Crystal; Symmetry; System; Functional; Cell volume per atom [Å³ per atom]; lab value
TaMoSSe3; P3m1; -; rev-vdW-DF2; 20; -
BaPtTeS6; P312; -; DFT-r2SCAN; 27; -
Zn2Ga3AlO8; R-3m; -; MACE-MPA-0+D3(BJ) (machine-learned potential); 10; -
BaPbSnO4; Cmc21; -; SevenNet-0 (machine-learned potential); 17; -
Al3B4N6As; R3m; -; MS-PBEl; 9; -
Cd2Pb2SSe3; P3m1; -; PET-OMAD-S (machine-learned potential); 32; -
KH2PO3S; Cm; +2% (001) biaxial strain; vdW-DF; 15; unstrained KH2PO3S (Cm): volume 14.40 Å³/atom (293 K, diffraction)
Sn9Si7; P3m1; under an applied pressure of 6 GPa; MACE-MPA-0 (machine-learned potential); 26; -